First-principles data

## GeSi5C6 (Pmm2), on the lattice of SnSi5C6
HSE results
theoretical smallest direct gap: 2.232 eV

## CaAgAs (#139), at the lattice parameters of CaLiAs
GGA-PBEsol results
lowest optical phonon at the zone centre (negative if imaginary): 77.45 cm⁻¹

## ordered In1.5Ga0.5S1.5Se1.5 (#146), (0001) biaxial strain, ε = -2%
r²SCAN results
lowest optical phonon at the zone centre (negative if imaginary): 51.12 cm⁻¹

## ordered In0.5Ga0.5S (#8)
r²SCAN+rVV10 results
formation energy: -0.7 eV/atom

## BaMgGa3 (#22)
HSE results
density of states within about 0.4 eV of the Fermi level: 0.287 states/eV per atom

## YCuAg (#63)
GGA-PBEsol results
bulk modulus: 92 GPa

## CaPdCuGe2 (#119)
SevenNet-0 (machine-learned potential) results
remark: without LO-TO splitting
highest zone-center phonon frequency: 195 cm-1

## ordered Mg0.75Zn0.25Se0.25Te0.75 (#160)
SCAN+rVV10 results
remark: doubtful: it includes the strain energy of another functional's geometry
formation energy: -0.9 eV/atom

## Hf2GeSiO8 (Cmm2)
HSE results
density: 7.817 g/cm³
mean distance to the nearest neighbour: 1.866 Å
lattice constant a: 6.409 Å
lattice constant b: 6.448 Å
lattice constant c: 6.021 Å
mean distance from the Ge site to its 6 nearest neighbours: 1.916 Å

## BaSrAgBi (F-43m), +1.5% biaxial strain in the (111) plane
r²SCAN results
remark: without LO-TO splitting
highest zone-center phonon frequency: 98 cm-1

## ordered Si0.5Ge0.5 (#156), 4.5 GPa
HSE results
lowest optical phonon at the zone centre (negative if imaginary): 60.62 cm⁻¹

## K2MgZnSTe2 (#8), at the lattice parameters of K2ZnCdSTe2
r²SCAN results
lowest optical phonon at the zone centre (negative if imaginary): 63.02 cm⁻¹
mean electronic relative permittivity: 4.554
long-wavelength refractive index (mean over directions): 2.134

## Pb2CdSnSe4 (#166)
DFT-LDA results
lowest optical phonon at the zone centre (negative if imaginary): 44.13 cm⁻¹

## Zr2TaC3 (#164)
HSE results
theoretical band gap: 0.0 eV

## As4O2SeS3 (P1)
HSE06+D3(BJ) results
volume: 20 Å³/atom

## Rb4AuCl3 (#221)
GGA-PBEsol results
lowest optical phonon at the zone centre (negative if imaginary): 26.29 cm⁻¹
mean electronic relative permittivity: 2.751
long-wavelength refractive index (mean over directions): 1.659
birefringence (extraordinary less ordinary index): 0.000

## Te2As2Se (#12)
DFT-LDA results
volume: 25 Å³/atom

## rock-salt GaN, -1% uniaxial strain parallel to [001]
DFT-LDA results
theoretical smallest direct gap: 3.253 eV
lab value: unstrained GaN (wurtzite, P63mc): band gap = 3.39 eV (298 K)

## Y2PtZn (#123)
GGA-PBEsol results
elastic Debye temperature: 257.2 K

## ScTiPt4Al2 (#123), at the lattice parameters of ScTiNi4Al2
MACE-MPA-0 (machine-learned potential) results
lowest optical phonon at the zone centre (negative if imaginary): 57.83 cm⁻¹

## Hf3NbC4 (Cmmm)
GGA-PBEsol results
phonon-limited resistivity at 300 K: 15 μΩ cm

## PdPtNi2GeSi (#99), -1.6% uniaxial strain parallel to [110]
GGA-PBEsol results
remark: without LO-TO splitting
highest zone-center phonon frequency: 417 cm-1

## Cs2Ag2TiS4 (#21)
PET-MAD-S 1.6 (machine-learned potential) results
volume: 28 Å³/atom
lab value: Cs2Ag2TiS4 (P42/mcm): volume = 27.35 Å³/atom (153 K, diffraction)

## Y2Cu3Si (R-3m)
HSE results
volume: 17 Å³/atom

## GaAl2PAs2 (P3m1), +2.4% biaxial strain in the (0001) plane, other dimensions held
HSE results
theoretical band gap: 1.9 eV

## CsMgBiBr6 (#149)
r²SCAN results
mean electron effective mass: 1.15 m_e

## CaAu5 (#191)
HSE results
remark: doubtful: it includes the strain energy of another functional's geometry
formation energy: -0.4 eV/atom

## As4Se3 (R-3m)
r²SCAN results
remark: doubtful: it includes the strain energy of another functional's geometry
formation energy: 0.0 eV/atom

## TaNbCN (#160)
GGA-PBEsol results
resistivity times mean free path, ρλ (in the basal plane): 6.779 10⁻¹⁶ Ω m²
resistivity times mean free path, ρλ (along c): 18.06 10⁻¹⁶ Ω m²

## VWCr2 (#225)
PBEsol+DMFT results
largest lasting moment of a d shell in the paramagnet: 0.089 μB
largest instantaneous moment of a d shell: 1.893 μB
mass enhancement of the quasiparticles: 1.192

## Cu2CdSnS2Se2 (#5), (001) biaxial strain, ε = -0.75%
GGA-PBEsol results
lowest optical phonon at the zone centre (negative if imaginary): 50.49 cm⁻¹

## Sr3Sc2Au2O5Se2 (#139)
MACE-MPA-0 (machine-learned potential) results
elastic constant C44: 23.26 GPa
Poisson's ratio (Hill average): 0.329
longitudinal speed of sound in a polycrystal: 4.414 km/s
transverse speed of sound in a polycrystal: 2.228 km/s
elastic Debye temperature: 288.3 K